## Mo6CoCu [Pm-3]
r²SCAN results
remark: doubtful
largest single-site spin moment (m_max): 1.660 μB

## LuOsSi3 [I4mm], on the lattice of LaOsSi3
GGA-PBEsol results
electronic DOS in a window of about ±0.2 eV centered on the Fermi energy: 0.360 states/eV per atom

## Ga₃ZrHf₂ [Cmmm], under biaxial strain of +2.25% in the (001) plane, other dimensions fixed
HISS results
electronic DOS in a window of about ±0.2 eV centered on the Fermi energy: 0.517 states/eV per atom
strain-induced change in total energy: 15.41 meV per atom
mean biaxial stress (tension positive): 5.644 GPa

## LiBeP [P4/nmm]
PET-OMAD-S (machine-learned potential) results
average lattice thermal conductivity at 300 K: 10.28 W m-1 K-1
basal-plane (⊥ c) lattice thermal conductivity at T = 300 K: 12.57 W m-1 K-1
lattice thermal conductivity in the c direction at 300 K: 5.705 W m-1 K-1
Tr(κL)/3 at 300 K with zero isotopic mass variance: 10.40 W m-1 K-1

## GaCu₂BSe₄ [I4̄]
PBEsol+D3(BJ) results
average volume per atom: 19 A^3/atom

## CuLa₂O₂ [I4/mmm]
r²SCAN results
electronic DOS in a window of about ±0.2 eV centered on the Fermi energy: 0.346 states/eV per atom
direction-averaged Drude plasma frequency: 2.968 eV
intraband plasma energy for polarisation parallel to the basal plane: 3.617 eV
c-axis unscreened plasma energy: 0.505 eV
orientationally averaged ρλ figure of merit: 26.42 10⁻¹⁶ Ω m²
ρ0λ within the basal plane: 17.77 10⁻¹⁶ Ω m²

## CaBaLi₂P₂ [P3̄m1]
r²SCAN results
average volume per atom: 22 A^3/atom

## MgGeTe₂ [R3̄m]
GGA-PBEsol results
remark: doubtful
static dielectric constant ε0: 83

## Sn₂Pb₃S₃Se₂ [R3m]
GGA-PBEsol results
remark: without LO-TO splitting
highest-frequency Γ mode without LO–TO splitting: 226 cm^-1

## TaRh2Ru [P4/mmm]
HSE results
remark: doubtful: it includes the strain energy of another functional's geometry
formation energy from the elements: -0.6 eV/atom

## YPdSn [P-62m]
r²SCAN results
remark: without LO-TO splitting
highest-frequency Γ mode without LO–TO splitting: 184 cm^-1

## InAg₆ [C2/m]
GGA-PBEsol results
average volume per atom: 17 A^3/atom

## CdAg₂GeS₂TeSe [P1]
LDA results
average volume per atom: 24 A^3/atom

## In₄N₂PSb [P3m1]
r²SCAN+D3(BJ)-ATM results
computed bandgap: 0.0 eV

## wurtzite InSb
GGA-PBEsol results
remark: without LO-TO splitting
highest-frequency Γ mode without LO–TO splitting: 175 cm^-1
observed: InSb (zincblende, F-43m): highest zone-centre phonon = 179.6 cm⁻¹ (300 K, polarized micro-Raman)

## Al₂PtCo [P2₁]
HSE results
net spin moment: 0.3 Bohr magnetons per atom

## Ag₄Ni₄Ge [I4/mmm]
BLYP results
net spin moment: 0.1 Bohr magnetons per atom

## MgHg2TeSSe [P21]
GGA-PBEsol results
formation energy from the elements: -0.5 eV/atom

## Al₅MoTi₂ [Pmmm]
GGA-PBEsol results
formation energy from the elements: -0.4 eV/atom

## Hg₅SSe₂Te₂ [R3m]
Stillinger-Weber (force field) results
remark: without LO-TO splitting
highest-frequency Γ mode without LO–TO splitting: 325 cm^-1

## PbCdAgNaO₄ [I4̄]
GGA-PBEsol results
formation energy from the elements: -0.8 eV/atom

## NbS [P6̄m2]
MACE-MPA-0 (machine-learned potential) results
formation energy from the elements: -1.0 eV/atom

## GaYO₃ [R3c]
GGA-PBEsol results
average volume per atom: 11 A^3/atom

## PtIr₅ [Cmmm], +1% biaxial strain parallel to (001)
PET-MAD-S 1.6 (machine-learned potential) results
remark: without LO-TO splitting
highest-frequency Γ mode without LO–TO splitting: 190 cm^-1